Computed values

When In2Al2P3As in Cmm2 is calculated with DFT (r2SCAN), the unit cell dimension a is 8.084 angstrom, the b lattice parameter is 8.120 angstrom and the c-axis lattice parameter is 5.744 angstrom.
We ran DFT (r2SCAN) on an Y dopant on a Ti site (site 2 of 2) in Ni3Ti-type TiPt3 (1 in 12) and found that its unit cell dimension a is 5.575 angstrom, its c-axis lattice parameter is 9.064 angstrom, its average bond length at the dopant site (12 nearest neighbors) is 2.864 angstrom and its change in average atomic volume is 1.137 %.
We ran DFT (r2SCAN) on B19 TiAu in Pmma and found that its unit cell dimension a is 4.603 angstrom, its b lattice parameter is 2.975 angstrom and its c-axis lattice parameter is 4.928 angstrom. As measured, TiAu (Pmma) has a = 4.632, b = 2.949, c = 4.886 Å (polycrystal, 300 K, X-ray diffraction, on the paper's own axes).
When PoBiBr in P3m1 is calculated with r2SCAN+D3(BJ), the unit cell dimension a is 4.347 angstrom, the c-axis lattice parameter is 6.575 angstrom, the crystal density is 7.683 g/cm³, the mean nearest-neighbour distance is 3.110 angstrom and the mean spacing of neighbouring layers is 6.575 angstrom.
We ran DFT (PBEsol) on Na2Ba2UO2S4 in P-1 and found that its unit cell dimension a is 6.322 angstrom, its b lattice parameter is 6.692 angstrom and its c-axis lattice parameter is 6.739 angstrom.
When a Na dopant on an Ag site in AgAlO2 in Pna21 (1 in 8) is calculated with hybrid DFT (HSE06), the unit cell dimension a is 5.452 angstrom, the b lattice parameter is 6.975 angstrom, the c-axis lattice parameter is 5.381 angstrom, the average bond length at the dopant site (4 nearest neighbors) is 2.359 angstrom and the change in average atomic volume is -0.454 %.
When Zr2VCo3 in R-3m is calculated with DFT (r2SCAN), the unit cell dimension a is 5.075 angstrom, the c-axis lattice parameter is 11.36 angstrom, the crystal density is 8.065 g/cm³, the mean nearest-neighbour distance is 2.518 angstrom and the average bond length from Co to its 12 closest atoms is 2.678 angstrom.
We ran hybrid DFT (HSE06) on lime (CaO) and found that its unit cell dimension a is 4.798 angstrom. In the lab, it shows a = 4.802 Å (NaCl type).
When Ge7Si4C3 in R3m is calculated with DFT (r2SCAN), the unit cell dimension a is 3.639 angstrom and the c-axis lattice parameter is 62.90 angstrom.
We ran DFT (r2SCAN) on a Mg dopant on an Al site (next to 2 P and 2 Sb) in In2AlPSb2 in Cm (1 in 6) and found that its unit cell dimension a is 14.50 angstrom, its b lattice parameter is 4.348 angstrom, its c-axis lattice parameter is 12.49 angstrom, its average bond length at the dopant site (4 nearest neighbors) is 2.695 angstrom and its change in average atomic volume is 0.675 %.
When a Ce dopant on a Sc site in thortveitite-type Sc2Ge2O7 (1 in 6) is calculated with DFT (PBEsol), the unit cell dimension a is 6.653 angstrom, the b lattice parameter is 8.743 angstrom, the c-axis lattice parameter is 4.888 angstrom, the average bond length at the dopant site (6 nearest neighbors) is 2.429 angstrom and the change in average atomic volume is 1.921 %.
When an O dopant on a N site in BaPdN in P42/mmc (1 in 8) is calculated with DFT (r2SCAN), the unit cell dimension a is 3.938 angstrom, the c-axis lattice parameter is 8.133 angstrom, the average bond length at the dopant site (2 nearest neighbors) is 2.050 angstrom and the change in average atomic volume is -0.029 %.
When a Sb dopant on a Sc site (8-fold site) in Sc5Ge3 in P63/mcm (1 in 20) is calculated with DFT (r2SCAN), the unit cell dimension a is 7.996 angstrom, the c-axis lattice parameter is 5.849 angstrom, the average bond length at the dopant site (8 nearest neighbors) is 2.957 angstrom and the change in average atomic volume is 0.611 %.
We ran DFT (r2SCAN) on Ge substituting for As (site 1 of 2) in Ca8As5P in I-4 (1 in 10) and found that its unit cell dimension a is 8.934 angstrom, its c-axis lattice parameter is 8.863 angstrom, its average bond length at the dopant site (8 nearest neighbors) is 3.224 angstrom and its change in average atomic volume is 0.798 %.
When Sn5S8Se2 in P-3m1 is calculated with r2SCAN+D3(BJ), the unit cell dimension a is 3.692 angstrom and the c-axis lattice parameter is 30.04 angstrom.
When Ni substituting for Cu in CuSiO3 in P21/m (1 in 6) is calculated with r2SCAN+rVV10 (remark: not the ground state; doubtful: the run may have ended in a false, metastable or unconverged electronic or spin state), the unit cell dimension a is 2.828 angstrom, the b lattice parameter is 8.523 angstrom, the c-axis lattice parameter is 4.641 angstrom, the average bond length at the dopant site (4 nearest neighbors) is 1.863 angstrom and the change in average atomic volume is 0.136 %.